Simulation summary

| Compound | Symmetry | Case | Theory | Remark | Result | expt. |
|---|---|---|---|---|---|---|
| Pb2CdSnTe4 | R3m | (11-20) surface, 11.2 Å film | HSE06 hybrid DFT | - | calculated E_g^dir 1.092 eV | - |
| CaIn2Bi | #123 | - | vdW-DF-C09 | - | mean density of states in a window of roughly ±0.4 eV centred on E_F 0.451 states/eV per atom | - |
| Zr3C2Si | P63/mmc | neutral Si vacancy, 36-atom cell | HSE06 hybrid DFT | - | mean density of states in a window of roughly ±0.4 eV centred on E_F 0.259 states/eV per atom | - |
| Cd2HgSSe2 | #156 | (11-20) surface, 10.6 Å film | r2SCAN meta-GGA | - | CBM depth below vacuum 4.55 eV | - |
| ordered Ta0.5Nb0.5W0.5Mo0.5 | #99 | (110) surface, 6.8 Å film | r2SCAN meta-GGA | - | surface energy per unit area 3.01 J m-2 | - |
| Co2Al3 | #139 | - | r2SCAN meta-GGA | - | mean density of states in a window of roughly ±0.2 eV centred on E_F 0.267 states/eV per atom; spin polarization near E_F 54.54 %; Voigt–Reuss–Hill shear modulus 91.46 GPa; polycrystalline Young's modulus (Hill) 230.6 GPa; elastic constant C11 251.9 GPa; elastic constant C12 124.7 GPa | - |
| Ag5In3 | #156 | - | r2SCAN meta-GGA | - | mean density of states in a window of roughly ±0.4 eV centred on E_F 0.316 states/eV per atom | - |
| Ba2Hf3O8 | #12 | (110) surface, 11.4 Å film | DFT (PBEsol) | - | surface energy per unit area 0.92 J m-2 | - |
| HfSn2SiO8 | #71 | - | DFT-LDA | - | electron effective mass 0.30 m_e | - |
| Ni5Ga2Sb | #139 | (100) surface, 5.6 Å film | HSE06 hybrid DFT | doubtful: it includes the strain energy of another functional's geometry | surface energy per unit area 1.49 J m-2 | - |
| MoTe2 | P21/m | - | r2SCAN+D3(BJ) | - | V/N 25.7 Å^3/atom | MoTe2 (P63/mmc): volume = 24.96 Å³/atom (diffraction) |
| Co3CuAl4 | #10 | (110) surface, 4.6 Å film | PBEsol+SOC | - | mean density of states in a window of roughly ±0.2 eV centred on E_F 0.773 states/eV per atom; largest atomic spin magnetic moment 0.616 μ_B; maximum absolute m_orb over all atomic sites 0.035 μ_B | - |